* TaTi₃Si₄ in #47: PET-MAD-S 1.6 (machine-learned potential) mean atomic volume 15 Å³ per atom
* B2 AuZn: revPBE mean atomic volume 17 Å³ per atom; vs lab value: volume 15.48 Å³/atom (diffraction)
* LiNiO₆Cl in #149: DFT (PBE) mean atomic volume 10 Å³ per atom
* Hf₂TiNbN₄ in #65: DFT (PBEsol) mean atomic volume 11 Å³ per atom
* BiSb₃Te₆ in #160, uniaxially strained by -1.2% along [11̄00]: PET-MAD-S 1.6+D3(BJ) (machine-learned potential) mean atomic volume 33 Å³ per atom
* Zn3CSe in Pmmm: DFT (LDA) mean atomic volume 15 Å³ per atom
* TaNbN₂ in #174, uniaxially strained by -4.5% along [0001]: PET-OMAD-S (machine-learned potential) mean atomic volume 11 Å³ per atom
* Ba₂HgB₂O₆ in #166, at 2.5 GPa: DFT (PBE) mean atomic volume 14 Å³ per atom
* Ge2As2Te5 in P-3m1, +3% uniaxial strain along [11-20]: rev-vdW-DF2 mean atomic volume 28 Å³ per atom
* GaSb in Fm-3m: DFT (PBE) mean atomic volume 24 Å³ per atom
* mawbyite (H₂PbFe₂As₂O₁₀), ferromagnetic: DFT (PBE) mean atomic volume 12 Å³ per atom; vs lab value: H2PbFe2As2O10 (C2/m): volume 11.50 Å³/atom (diffraction)
* Ba₂InBi in #38: PET-OMAD-S (machine-learned potential) mean atomic volume 40 Å³ per atom
* cubic trilithium antimonide, -1.2% isotropic strain within the (111) plane: DFT (PBEsol) mean atomic volume 17 Å³ per atom; vs lab value: unstrained Li3Sb (Fm-3m): volume 17.64 Å³/atom (diffraction)
* HfZrNiSi₂ in #119: SevenNet-l3i5 (machine-learned potential) mean atomic volume 17 Å³ per atom
* Ti8C5 in R-3m: PET-OMat-S (machine-learned potential) mean atomic volume 12 Å³ per atom
* Sb₂PI in #156, at 6 GPa: PBE+D3(BJ) mean atomic volume 25 Å³ per atom
* niobium monoarsenide in #194: CHGNet 0.3.0 (machine-learned potential) mean atomic volume 18 Å³ per atom; vs lab value: NbAs (I41md): volume 17.39 Å³/atom (diffraction)
* Ag₂In in #194: AM05 mean atomic volume 18 Å³ per atom
* LaAg2 in Imma, +3% biaxial strain in the (010) plane: DFT (r2SCAN) mean atomic volume 25 Å³ per atom
* Mn₂FeAs₃ in #6: DFT (PBE) mean atomic volume 14 Å³ per atom
* Ni4GeSi3 in Pm, +0.75% uniaxial strain along [001]: DFT (LDA) mean atomic volume 12 Å³ per atom
* MgZnNI in #160, at 8 GPa: DFT (PBE) mean atomic volume 16 Å³ per atom
* CdHgSe2 in P-4m2, at 2 GPa: DFT (LDA) mean atomic volume 27 Å³ per atom
* Ga₂PAs in #156: PBE+D3(BJ) mean atomic volume 22 Å³ per atom